DFT results

We ran PBEsol on rhombohedral KTlF2 (space group R-3m) and found that its lowest Γ-point phonon frequency excluding acoustic modes (imaginary reported as negative) is 41.22 cm-1, its ⟨ε∞⟩ is 3.121, its directionally averaged long-wavelength refractive index is 1.767 and its Δn (ne − no) is -0.153. When trigonal Al2BPAs2 (space group P3m1) (P = 3 GPa) is calculated with revM11, the calculated bandgap is 5.64 eV. Measurements on WCdBa2O6 (Fm-3m) find a highest zone-centre phonon of 845 cm⁻¹ (powder, Raman). We ran PBEsol on tetragonal WCdBa2O6 (space group I4/m) (remark: without LO-TO splitting) and found that its highest Γ-point phonon frequency is 815 cm-1. When monoclinic MnCd2I5Cl (space group Cm) (+1.5% uniaxial strain parallel to [100]) is calculated with PBEsol+DMFT, the largest local d moment surviving at long times in the paramagnet is 4.870 μ_B and the max. d-shell μ_inst is 4.883 μ_B. When ZrCuGe2 (space group P4/nmm) is calculated with r2SCAN+D3(BJ)+SOC, the enthalpy of formation is -0.54 eV per atom. When Ga3AlNSb2As (space group Pm) is calculated with PBEsol, the enthalpy of formation is -0.13 eV per atom. We ran rVV10 on HfRuI6 (space group P-31m) and found that its electron effective mass m* is 0.97 m₀. We ran LDA on monoclinic Ga2SrO4 (space group C2) (remark: doubtful: it includes the strain energy of another functional's geometry) and found that its enthalpy of formation is -2.41 eV per atom.